Calculated properties

Compound; Symmetry; System; experiment; Functional; Remark; Result
monoclinic WMoSe₂Te₂; C2/m; 2D slab, 1 layer; -; r²SCAN+D3(BJ); -; calculated smallest direct gap 1.410 eV
CaTiN2; Pmmn; (100) surface, 3.6 Å film; -; mTASK; doubtful; calculated smallest direct gap 3.448 eV
chalcopyrite GaAs₀.₅Sb₀.₅(1 1 0) surface; -; 6.3 Å film; bulk GaAs0.5Sb0.5 (alloy, F-43m): band gap = 0.81 eV; evGW0@r²SCAN; -; calculated smallest direct gap 1.532 eV
monoclinic SrAgTaS₄(0 0 1) surface; P2₁/m; 7.7 Å film; -; HISS+SOC; -; calculated smallest direct gap 3.475 eV
wolframite-type ZnMoO₄(1 1 0) surface; -; 10.8 Å film; bulk ZnMoO4 (wolframite, P2/c): band gap = 3.22 eV; revTPSS; -; calculated smallest direct gap 2.832 eV
cubic Ra₂Sn(1 1 1) surface; Fm3̄m; 19.6 Å film; -; HSEsol; -; calculated smallest direct gap 0.629 eV
trigonal SrAg₂SeTe; P3m1; -; -; PBEsol; -; calculated smallest direct gap 0.269 eV
tetragonal Sr₂ScO₃Cl(1 0 0) surface; P4/nmm; 6.1 Å film; -; HSE06; -; calculated smallest direct gap 3.905 eV
monoclinic Hf₃ZrS₂Se₆; Pm; 2D slab, 1 layer; -; HISS; -; "calculated smallest direct gap 1.709 eV; hole mass (harmonic mean over directions) 0.213 m_e"
rhombohedral Cd₄ZnS₄Te(112̄0) surface; R3m; 8.3 Å film; -; r²SCAN; -; calculated smallest direct gap 1.857 eV
monoclinic SrAuSbTe₃(0 1 0) surface; P2₁/m; 11.0 Å film; -; HSE06; -; calculated smallest direct gap 1.299 eV
monoclinic CsCl₂(0 1 0) surface; C2/m; 4.7 Å film; -; HSE03; -; calculated smallest direct gap 3.352 eV
monoclinic Ga₂Al₂NP₃(0 1 0) surface; Cm; 3.7 Å film; -; HSE06; -; calculated smallest direct gap 3.309 eV
orthorhombic ZrSnTe₄; Cmc2₁; -; -; HSE06+D3(BJ); -; calculated smallest direct gap 0.724 eV
SrAu2SiSe4; I222; -; -; HSE06; -; calculated smallest direct gap 2.312 eV
monoclinic KTlS(1 0 0) surface; P2₁/m; 11.1 Å film; -; PBEsol; -; calculated smallest direct gap 1.691 eV
cubic CaZrF₆(1 1 0) surface; Fm3̄m; 12.0 Å film; -; HSE03; -; calculated smallest direct gap 7.667 eV
monoclinic InGa₂Al₂P₅(0 1 0) surface; Cm; 7.8 Å film; -; HISS; -; calculated smallest direct gap 2.591 eV
orthorhombic BaCaPb(0 0 1) surface; Pnma; 9.6 Å film; -; HSE06; -; calculated smallest direct gap 0.368 eV
Cs2SnBr4I2; I4/mmm; (101) surface, 12.8 Å film; Cs2SnBr4I2 (alloy, Fm-3m): band gap = 1.63 eV (film, from diffuse reflectance spectra); HSE12; -; calculated smallest direct gap 2.500 eV
monoclinic Sn₂PtS₆; C2/m; 2D slab, 2 layers; -; HSE06+D3; -; "calculated smallest direct gap 2.705 eV; hole mass (harmonic mean over directions) 0.536 m_e"
HfO₂; -; thin film exposing the (110) face, about 11 Å thick; -; HSE12+SOC; -; calculated smallest direct gap 5.753 eV
monoclinic Sn₃Se₄(0 0 1) surface; C2/m; 6.2 Å film; -; HSE06; -; calculated smallest direct gap 1.722 eV
monoclinic K₂CdSnS₄(1 0 0) surface; C2; 14.2 Å film; -; mBEEF; -; calculated smallest direct gap 2.375 eV
orthorhombic AgInHfS₃(0 1 0) surface; Cmcm; 7.5 Å film; -; r²SCAN; -; calculated smallest direct gap 0.813 eV
Rb₂NaRhBr₆; -; thin film exposing the (101̄0) face, about 13 Å thick (on the ordered crystal's own axes), with Cs for the outermost Rb; -; sX-LDA; -; calculated smallest direct gap 3.132 eV
Ag2TlAsS4; I222; (010) surface, 10.1 Å film; -; rSCAN; -; calculated smallest direct gap 1.436 eV
monoclinic In₅GaP₆(1 0 0) surface; C2; 6.2 Å film; -; HSE06; -; calculated smallest direct gap 1.348 eV
monoclinic In₂SSe₂; C2/m; 2D slab, 1 layer; -; HISS; -; "calculated smallest direct gap 2.796 eV; hole mass (harmonic mean over directions) 0.347 m_e"
Li4CuNBr2; Immm; (100) surface, 5.5 Å film; -; HISS+SOC; -; calculated smallest direct gap 0.580 eV
tetragonal CdHg₄S₂Se₃(1 0 0) surface; I4̄m2; 4.3 Å film; -; LDA; -; calculated smallest direct gap 1.452 eV
tetragonal Na₂TlPS₄(1 0 0) surface; I4̄2m; 10.6 Å film; -; r²SCAN+rVV10; -; calculated smallest direct gap 2.739 eV